Calculations on V2CO (P63/mmc) with MACE-MPA-0 (machine-learned potential) yield an average volume per atom of 10.9 Å³/atom. With PET-OMat-S (machine-learned potential), we obtain for PdSn3 intermetallic (Cmce) (+2% biaxial strain in the (100) plane) an average volume per atom of 24.2 Å³/atom. In the lab, unstrained PdSn3 (Cmce) shows a volume of 22.60 Å³/atom (diffraction).